Compound & Space group & Functional & Volume [A^3/atom] & observed \\
\hline
K₂UTaO₆ & Fm-3m, no. 225 & r²SCAN & 14.3 & - \\
ordered Cs₀.₇₅Li₀.₂₅Sn & Cmcm, no. 63 & r²SCAN & 41.5 & - \\
NbMnSi & P-62m, no. 189 & r²SCAN & 14.4 & volume 14.07 Å³/atom (diffraction) \\
NSF & Cm, no. 8 & r2SCAN+D4 & 19.8 & - \\